Comparing methods with experiment: superconducting temperature

### A15 Mo3Si (Pm-3n)
| source | value | notes |
|---|---|---|
| isotropic Eliashberg theory in r²SCAN | 0.8 K | calculated |
| r²SCAN, by McMillan's formula | 0.86 K | calculated |
| isotropic Eliashberg theory in PBEsol | 0.6 K | calculated |
| DFT-r2SCAN | 0.77 K | calculated |
| r²SCAN, by Allen and Dynes formula | 0.87 K | calculated |
| lab | 1.3 K | - |
| lab | 1.34 K | A15 |

### ThPt2B2C (I4/mmm)
| source | value | notes |
|---|---|---|
| anisotropic Eliashberg theory in PBEsol | 9.8 K | calculated |
| isotropic Eliashberg theory in PBEsol | 8.6 K | calculated |
| lab | 6.5 K | LuNi2B2C type |
| lab | 6 K | - |

### ScOsB2 (Pnma)
| source | value | notes |
|---|---|---|
| isotropic Eliashberg theory in r²SCAN | 2.9 K | calculated |
| anisotropic Eliashberg theory in r²SCAN | 3.2 K | calculated |
| lab | 1.34 K | B2LuRu type |

### Zr2Ir (I4/mcm)
| source | value | notes |
|---|---|---|
| PBEsol + spin-orbit coupling, by Allen and Dynes formula | 15 K | calculated |
| PBEsol + spin-orbit coupling, by McMillan's formula | 13 K | calculated |
| PBEsol + spin-orbit coupling | 14 K | calculated |
| lab | 7.5 K | CuAl2 type |
| lab | 7.3 K | - |

### CaMo6S8 (R-3)
| source | value | notes |
|---|---|---|
| isotropic Eliashberg theory in PBEsol | 10.4 K | calculated |
| anisotropic Eliashberg theory in r²SCAN | 23.6 K | calculated |
| DFT-r2SCAN | 24 K | calculated |
| r²SCAN, by Allen and Dynes formula | 24 K | calculated |
| r²SCAN, by McMillan's formula | 21 K | calculated |
| lab | 8 K | Chevrel phase |

### LaRhSn (P-62m)
| source | value | notes |
|---|---|---|
| PBEsol + spin-orbit coupling, by McMillan's formula | 3.7 K | calculated |
| PBEsol + spin-orbit coupling, by Allen and Dynes formula | 3.8 K | calculated |
| r²SCAN, by Allen and Dynes formula | 7.6 K | calculated |
| r²SCAN, by McMillan's formula | 7.3 K | calculated |
| DFT-r2SCAN | 7.2 K | calculated |
| lab | 1.8 K | ZrNiAl type, single crystal, peak position in specific heat |

### A15 Ta3Sb
| source | value | notes |
|---|---|---|
| Eliashberg theory (on r²SCAN's linear response, with PBEsol's spin-orbit correction), by isotropic Eliashberg theory | 0 K | calculated |
| anisotropic Eliashberg theory in PBEsol | 0 K | calculated |
| isotropic Eliashberg theory in PBEsol | 0 K | calculated |
| anisotropic Eliashberg theory in r²SCAN | 0.2 K | calculated |
| isotropic Eliashberg theory in r²SCAN | 0.1 K | calculated |
| lab | 0.67 K | in a somewhat non-stoichiometric sample, from the heat capacity, on a sintered polycrystal |
| lab | 0.7 K | A15, composition approximate |
| lab | 0.72 K | A15 |

### cubic Laves phase NbBe2
| source | value | notes |
|---|---|---|
| anisotropic Eliashberg theory in PBEsol | 0.1 K | calculated |
| isotropic Eliashberg theory in PBEsol | 0 K | calculated |
| lab | 2.15 K | cubic |

### ThNi2B2C (I4/mmm)
| source | value | notes |
|---|---|---|
| PBEsol + spin-orbit coupling, by McMillan's formula | 4.9 K | calculated |
| r²SCAN, by Allen and Dynes formula | 8.9 K | calculated |
| PBEsol + spin-orbit coupling | 4 K | calculated |
| DFT-r2SCAN | 7.4 K | calculated |
| r²SCAN, by McMillan's formula | 8.5 K | calculated |
| lab | 8 K | - |

### CrB-type NbB (Cmcm)
| source | value | notes |
|---|---|---|
| DFT-r2SCAN | 0 K | calculated |
| anisotropic Eliashberg theory in r²SCAN | 0 K | calculated |
| anisotropic Eliashberg theory in PBEsol | 0 K | calculated |
| isotropic Eliashberg theory in r²SCAN | 0 K | calculated |
| isotropic Eliashberg theory in PBEsol | 0 K | calculated |
| lab | 8.2 K | - |
| lab | 8.25 K | Bf |
| lab | 8.3 K | - |

### AuGa2 (Fm-3m)
| source | value | notes |
|---|---|---|
| r²SCAN, by Allen and Dynes formula | 1.4 K | calculated |
| DFT-r2SCAN | 1.1 K | calculated |
| PBEsol + spin-orbit coupling, by McMillan's formula | 0.86 K | calculated |
| anisotropic Eliashberg theory in r²SCAN | 1.2 K | calculated |
| r²SCAN, by McMillan's formula | 1.4 K | calculated |
| lab | 1.81 K | fluorite, polycrystal, transition midpoint, nominal composition, probably slightly Ga-rich, minor second phase, ac magnetic susceptibility |
| lab | 1.14 K | fluorite, single crystal, ac susceptibility |
| lab | 1.09 K | fluorite, single crystal, transition midpoint, nominal composition, minor second phase, ac magnetic susceptibility |

### NaCl-type ThSe
| source | value | notes |
|---|---|---|
| anisotropic Eliashberg theory in PBEsol | 0 K | calculated |
| isotropic Eliashberg theory in PBEsol | 0 K | calculated |
| PBEsol + spin-orbit coupling | 0 K | calculated |
| lab | 1.7 K | - |
| lab | 1.72 K | - |